* Li2Y2PaSe6 (No. 12): r2SCAN+rVV10 volume 25 Å³/atom
* AgGe2SiAs4 (No. 42): r2SCAN volume 23 Å³/atom
* BiInF4 (No. 141): r2SCAN volume 17 Å³/atom
* CoRuAl2 (No. 123): r2SCAN volume 12 Å³/atom
* FeCo3Zn2 (No. 65): r2SCAN volume 12 Å³/atom
* In2Ga3 (No. 166): r2SCAN volume 22 Å³/atom
* Ca2Rh4CuAs3 (No. 115): r2SCAN volume 17 Å³/atom
* C5H4ClGeNOS (No. 14): r2SCAN+rVV10 volume 13 Å³/atom [experiment: volume = 13.65 Å³/atom (100 K, diffraction)]
* Y2PdPt2 (No. 127): r2SCAN volume 21 Å³/atom
* TaFeSi2 (No. 71): r2SCAN volume 13 Å³/atom
* SrIn6Sn5 (Immm): r2SCAN volume 28 Å³/atom
* Mg4Pd7Si6 (No. 229): r2SCAN volume 15 Å³/atom
* Ti4Rh3Pd2 (No. 12): r2SCAN volume 15 Å³/atom
* Cr2Ti4O11 (No. 2): r2SCAN+U volume 10 Å³/atom
* Gd2YMg3AgAu2 (Amm2): r2SCAN volume 23 Å³/atom
* Sc4CoRh2 (R-3m): r2SCAN volume 18 Å³/atom
* ScMgCu10 (No. 47): r2SCAN volume 14 Å³/atom
* IrPd5Al6 (No. 71): r2SCAN volume 14 Å³/atom
* La4CuIn (No. 15): r2SCAN volume 31 Å³/atom
* C14H20ClN (No. 4): r2SCAN+rVV10 volume 9 Å³/atom
* SrC2 (No. 12): r2SCAN volume 19 Å³/atom [experiment: SrC2 (I4/mmm): volume = 19.09 Å³/atom (diffraction)]
* ScMn6Fe6 (No. 71): r2SCAN volume 13 Å³/atom
* MoPt14Zn (No. 123): r2SCAN volume 15 Å³/atom
* beta-Sr2CrO4: r2SCAN+U volume 15 Å³/atom [experiment: volume = 14.80 Å³/atom (diffraction)]
* ScPd8Sb2 (No. 12): r2SCAN volume 17 Å³/atom
* SrNi2In (P63/mmc): r2SCAN volume 22 Å³/atom
* Tl2HgBr8 (No. 12): r2SCAN+rVV10 volume 33 Å³/atom
* Pd2PtZn (No. 123): r2SCAN volume 15 Å³/atom
* Pb2Mn3(HPO4)2(PO4)2 (No. 14): r2SCAN+U volume 12 Å³/atom [experiment: volume = 12.29 Å³/atom (296 K, diffraction)]
* TlAgThBr6 (No. 163): r2SCAN+rVV10 volume 36 Å³/atom
* MgPd4Pt4 (No. 139): r2SCAN volume 15 Å³/atom
* PbCo(SeO4)2 (C2/m): r2SCAN+U volume 14 Å³/atom